Calculated properties

## As2 Ir3 La2 Ni1 P2 [P2, #3], superlattice period 2 + 2
MACE-MPA-0 (machine-learned potential) results
shear modulus (Hill average): 43.31 GPa
Young's modulus (Hill average): 117.0 GPa
Poisson's ratio (Hill average): 0.351
longitudinal speed of sound in a polycrystal: 4.259 km/s
transverse speed of sound in a polycrystal: 2.041 km/s
elastic Debye temperature: 260.9 K

## Y-Ga compound YGa2 [Fd-3m, #227]
GGA-PBEsol results
volume: 19 Å³/atom
experiment: YGa2 (P6/mmm): volume = 21.10 Å³/atom (diffraction)

## D019 Ti3Sn [P63/mmc]
BEEF-vdW results
density of states within about 0.4 eV of the Fermi level: 1.280 states/eV per atom

## Ag2Sb2TeSe [Pmc21], 1 + 1 superlattice
PET-OMat-S (machine-learned potential) results
volume: 32 Å³/atom